DFT results

[r²SCAN+U] RhCuTeO6 in C2/c: average Bader volume per Cu atom = 9.6 Å³, average Bader volume per Rh atom = 10.8 Å³, average Bader volume per Te atom = 8.8 Å³, average Bader volume per O atom = 11.8 Å³
[r²SCAN+rVV10] C6H4CuN6O2 in P21/m: largest sphere-integrated spin magnetisation = 0.66 μ_B
[r²SCAN] IrFe3Y2 in P63/mmc: Y-site μ_spin magnitude (incl. SOC) = 0.39 μ_B, Fe-site μ_spin magnitude (incl. SOC) = 2.82 μ_B, Ir-site μ_spin magnitude (incl. SOC) = 0.45 μ_B, net μ_spin (SOC) = 6.84 μB per formula unit
[r²SCAN+rVV10] PdMnTe3 in Pm: Te 5p orbital occupancy per atom = 4.3, centre of gravity of the occupied Te 5p states with respect to the Fermi energy = -3.04 eV
[r²SCAN] Nb3CP in Cmcm: real part ε1 of the complex permittivity for 633 nm light = 1.5, imaginary part of the dielectric function at 633 nm = 20
[r²SCAN] Rh3V13 in Amm2: average Bader volume per V atom = 12.0 Å³, average Bader volume per Rh atom = 18.6 Å³
[r²SCAN] Ni6Fe2Ge in C2/m: on-site magnetic moment m_Fe = 3.04 μ_B
[r²SCAN] CaCu4Zn4 in I4/m: calcium electric field gradient (Vzz) = 2.30 ×10²¹ V/m², (Vxx − Vyy)/Vzz at the Ca site = 0.00, Ca quadrupolar coupling magnitude = 2.27 MHz, highest pure quadrupole resonance frequency of calcium = 0.487 MHz, copper electric field gradient (Vzz) = 2.50 ×10²¹ V/m², (Vxx − Vyy)/Vzz at the Cu site = 0.43
[r²SCAN+rVV10] CuGd2CsSe3S in Cmcm: Cs 5p orbital occupancy per atom = 6.0, occupied Cs 5p band center relative to the valence band maximum = -8.06 eV, Gd 5d orbital occupancy per atom = 1.8, Gd 4f orbital occupancy per atom = 7.1, occupied Gd 4f band center relative to the valence band maximum = -5.04 eV, Cu 3d orbital occupancy per atom = 9.7
[r²SCAN+rVV10 shifted to the HSE06 gap] UNa2GeSe4 in P2/m: long-wavelength limit of the optical refractive index n∞ = 2.66, ion-clamped dielectric constant = 7.09, index of refraction at 589 nm = 2.99, long-wavelength refractive-index anisotropy = 0.328, optical anisotropy Δn (589 nm) = 0.605, direct absorption onset at α = 1 μm⁻¹ = 2.13 eV
[r²SCAN+rVV10] In3AsSe6 in P-1: Se 4p orbital occupancy per atom = 4.4, occupied Se 4p band center relative to the valence band maximum = -2.40 eV
[r²SCAN] RuY2 in I4/mcm: bare conduction-electron plasma energy Ep = 3.36 eV, unscreened plasma energy (minimum over polarisation directions) = 3.17 eV, lowest plasmon energy = 11.59 eV, percentage of solar radiation absorbed by an opaque slab = 43 %, fraction of daylight transmitted by a 10-nm-thick film = 22 %, width of the hyperbolic region = 0.00 eV
[r²SCAN] CaMg6In6 in Immm: width of the hyperbolic region = 0.00 eV, ⟨ε2^inter⟩ (800–2500 nm) = 66
[r²SCAN] YCrFe11 in Imm2: partial DOS of Y 4d states at EF per eV and Y atom = 0.29, partial DOS of Cr 3d states at EF per eV and Cr atom = 0.39, partial DOS of Fe 3d states at EF per eV and Fe atom = 0.36
[r²SCAN+U] MnYO3 in P21/c: cell volume per atom = 12.7 A^3/atom [experiment: MnYO3 (P63cm): volume = 12.41 Å³/atom (293 K, diffraction)]
[r²SCAN+U] Cr4Na3F12 in R-3: average Bader volume per Na atom = 8.5 Å³, average Bader volume per Cr atom = 9.6 Å³, average Bader volume per F atom = 14.7 Å³
[r²SCAN+rVV10] C3H10CdNO7P in Cc: mean Bader charge on nitrogen atoms = -1.12 e, mean Bader charge on hydrogen atoms = 0.39 e, mean Bader charge on cadmium atoms = 1.43 e, mean Bader charge on carbon atoms = 0.56 e, mean Bader charge on phosphorus atoms = 3.69 e, mean Bader charge on oxygen atoms = -1.37 e
[r²SCAN] AlCuZr2 in P4/mmm: bare conduction-electron plasma energy Ep = 4.03 eV, unscreened plasma energy (minimum over polarisation directions) = 3.19 eV, lowest plasmon energy = 15.49 eV, plasmonic quality factor −ε1/ε2 at 633 nm = 0.30, percentage of solar radiation absorbed by an opaque slab = 40 %, fraction of daylight transmitted by a 10-nm-thick film = 26 %
[r²SCAN+U] Cr2ZnO6 in C2/m: average chromium spin moment with its induced spin polarisation included = 1 μ_B
[r²SCAN] Ca4Mg3Ga in P4/mmm: width of the hyperbolic region = 0.00 eV, ⟨ε2^inter⟩ (800–2500 nm) = 18
[HSE] Ba2As2Se5 in Cc: computed bandgap energy = 0.00 eV [experiment: Ba2As2Se5 (monoclinic Ba2As2Se5 type, P21): band gap = 1.45 eV (powder, diffuse reflectance)]
[r²SCAN+rVV10] Bi8AuIr3 in R-3: partial DOS of Ir 5d states at EF per eV and Ir atom = 0.46, partial DOS of Au 5d states at EF per eV and Au atom = 0.052, partial DOS of Bi 6s states at EF per eV and Bi atom = 0.030, partial DOS of Bi 6p states at EF per eV and Bi atom = 0.65
[r²SCAN] Ni8Mg2YLa in R3m: DOS(EF) = 0.58 per eV per atom
[r²SCAN] Ga2ZnPdSr in I-4m2: Im ε_inter at ħω = 3 eV = 7.1, Im ε_inter at ħω = 5 eV = 5.8
[r²SCAN] Zn2EuSrO2S2 in P3m1: nearest-neighbour Zn–O distance = 1.89 Å, nearest-neighbour Eu–O distance = 2.38 Å, nearest-neighbour Sr–O distance = 2.38 Å, nearest-neighbour Zn–S distance = 2.40 Å
[r²SCAN+U+rVV10] CrBr2F2 in Cmmm: electron DOS effective mass = 2.3 m_0, CB effective density of states at 300 K = 8.9e+19 per cm³, energy separation to the next conduction band of the same spin = 0.09 eV, hole effective mass mh* = 0.11 m_0, hole DOS effective mass = 3.0 m_0, 300 K effective density of valence-band states NV = 1.3e+20 per cm³
[r²SCAN] TaCu2AgS4 in I-42m: E(VB) − E(VB−1) = 0.00 eV
[r²SCAN+rVV10] Ba3Ge2Te6 in I4/mmm: electronic density of states N(EF) with SO coupling = 0.21 per eV per atom
[r²SCAN] Fe3Ni12Al in P4/mmm: partial DOS of Fe 3d states at EF per eV and Fe atom = 0.20, partial DOS of Ni 3d states at EF per eV and Ni atom = 0.54, partial DOS of Al 3p states at EF per eV and Al atom = 0.17
[r²SCAN] CuPd9Y2 in P4/mmm: mean Bader charge on yttrium atoms = 1.74 e, mean Bader charge on palladium atoms = -0.42 e, mean Bader charge on copper atoms = 0.30 e
[r²SCAN] Cu8Al2Si in C2/m: lightness in the CIE L*a*b* color space = 81, a* value = 4, b* (CIELAB color) = 2, chroma C* = 4
[r²SCAN] CoLaGeSi2 in I4mm: ⟨ε2^inter⟩ (800–2500 nm) = 32